Computed values

With SevenNet-l3i5 (machine-learned potential), we obtain for the vanadium silicide VSi₂ in Fddd a volume of 12.7 Å³ per atom. Measurements on VSi2 (P6422) find a volume of 12.82 Å³/atom (diffraction). Calculations on MgZnS2 in R3m with r2SCAN yield a volume of 21.0 Å³ per atom.